Task: estimate the r2SCAN+rVV10 result for Ti2MnFeIr2Al2 (space group #115) (remark: doubtful).
Answer: Hill-averaged shear modulus GH 72.58 GPa, modulus of elasticity (Hill average) 190.4 GPa, c11 308.5 GPa, c12 48.98 GPa, c13 151.2 GPa and c33 199.1 GPa

Task: estimate the rVV10 result for C6H4N2O (space group #14) (remark: doubtful).
Answer: directionally averaged hole effective mass (harmonic mean) 4.830 m_0

Task: estimate the DFT-r2SCAN result for Nb3GeN (space group #63) (in the unit cell of V3GeN).
Answer: electronic density of states near the Fermi level (within about 0.2 eV) 0.325 states/eV per atom

Task: estimate the DFT-PBEsol result for ordered Ga0.4Al0.6P (space group #160).
Answer: directionally averaged hole effective mass (harmonic mean) 0.278 m_0

Task: estimate the DD-RSH-CAM result for SrSbAsO6 (space group P312).
Answer: calculated band-gap energy 6.90 eV

Task: estimate the DFT-PBEsol result for LaTlS2 (space group #74).
Answer: Hill-averaged shear modulus GH 22.34 GPa, modulus of elasticity (Hill average) 58.66 GPa, highest Γ-point phonon frequency of the simulation cell 258.8 cm-1, ΔE vs. R-3m order 100.9 meV per atom, VRH Poisson's ratio 0.313 and longitudinal sound velocity vl (polycrystalline) 3.621 km s⁻¹

Q: What does GFN1-xTB (tight binding) give for TiV5C4 (space group #83) (remark: without LO-TO splitting)?
A: The highest Γ-point phonon frequency is 1168 cm-1.

Q: What does DFT-PBEsol give for WPtGe (space group #62)?
A: The formation energy from the elements is 0.01 eV atom⁻¹.

Q: What does DFT-PBEsol give for BaSr2Ti3O9 (space group P4/mmm) (+3% biaxial strain in the (100) plane, other dimensions held)?
A: The calculated smallest direct gap is 1.942 eV.

Task: estimate the DFT (LDA) result for MgAl2SnO6 (space group #164).
Answer: mean atomic volume 10.8 A^3/atom

Q: What does DFT-r2SCAN give for Nb2CoNi2Si4 (space group #156)?
A: The mean atomic volume is 14.5 A^3/atom.

Task: estimate the rMS-RPBEl result for AgNi4Sn (space group F-43m).
Answer: electronic density of states near the Fermi level (within about 0.2 eV) 1.055 states/eV per atom

Q: What does rev-vdW-DF2 give for CO2-III (4 GPa) (remark: without LO-TO splitting)?
A: The highest Γ-point phonon frequency is 2367 cm-1.
As measured, CO2 (alpha-CO2 (cubic), Pa-3) has a highest zone-centre phonon of 2344 cm⁻¹ (film, 65 K, infrared transmission spectroscopy).

Q: What does DFT-PBEsol give for HfPtMn (space group #107)?
A: The mean atomic volume is 16.2 A^3/atom.

Q: What does SCAN give for CaCdOS (space group #186) (+1.5% strain along [0001], no Poisson relaxation) (remark: doubtful: the pseudopotential, basis or grid may have caused an error)?
A: The calculated band-gap energy is 2.10 eV.

Q: What does SevenNet-0 (machine-learned potential) give for In3S4 (space group #227) (under biaxial strain of -1% in the (001) plane)?
A: The strain energy Es is 0.317 meV per atom and the ⟨σ∥⟩ (tension positive) is -0.208 GPa.